First-principles data

| Formula | Symmetry | Case | Method | Remark | Calculated band gap [eV] | experiment |
|---|---|---|---|---|---|---|
| Au1 Ni1 Zn3 | P21/m | (010) face, d_slab = 7.3 Å | HISS+SOC | - | 0.0 | - |
| As3 Co1 Mn3 Ru2 | Amm2 | (010) face, d_slab = 5.5 Å | DFT-PBEsol | - | 0.0 | - |
| Ni1 Se1 Si1 | Pca21 | - | HISS | doubtful | 0.5 | - |
| ordered In0.5Al0.5P0.25As0.75 | P3m1 | (11-20) face, d_slab = 4.1 Å | DFT-HSE06 | - | 2.7 | - |
| Hf6CuTe2 | - | (10-10) film, about 13 Å thick (on the ordered crystal's own axes), with Zr for the outermost Hf | DFT-r2SCAN | - | 0.0 | - |
| Fe2 V1 W1 | - | slab model of the (110) surface, thickness ≈ 8 Å, Ni substituted for the outermost Fe | DFT-PBEsol | - | 0.0 | - |
| Pb2 S1 Se2 Sn1 | Cm | - | DFT-HSE06 | - | 0.4 | - |
| Cu2 Pd1 Y3 | P4/mmm | (110) face, d_slab = 9.7 Å | mBEEF | - | 0.0 | - |
| Al3 Ca3 Ni1 Si2 | P-62m | (10-10) face, d_slab = 17.7 Å | HISS | - | 0.0 | - |
| ordered Cd0.5Hg0.5Te | P3m1 | (11-20) face, d_slab = 4.6 Å | DFT-HSE06 | - | 2.6 | - |
| MnPtSe4 | C2/m | - | sX-LDA | not the ground state | 0.0 | - |
| InBi3Te4 | I4/mmm | (100) surface, 9.6 Å film | DFT-HSE06 | - | 0.0 | - |
| full-Heusler ScPd2Sn | - | (110) face, d_slab = 6.9 Å | DFT-HSE06 | - | 0.0 | bulk ScPd2Sn (Fm-3m): band gap 0 eV (a metal, no gap) |
| lanthanum orthoniobate (LaNbO4) | P2/c | (010) face, d_slab = 11.3 Å | HSEsol+SOC | - | 5.1 | LaNbO4 (C2/c): optical gap 4.35 eV (from a fit that allows for excitons, at an unstated temperature, by diffuse reflectance, on a powder) |
| C4 Si1 Ta1 Zr2 | P3m1 | (11-20) face, d_slab = 8.5 Å | DFT-HSE06 | - | 0.0 | - |
| cadmium(II) oxide (CdO) | Pm-3n | - | DFT-HSE06 | - | 1.6 | CdO (Fm-3m): optical gap 2.1 eV (mostly optical gaps, may exceed electronic gap) |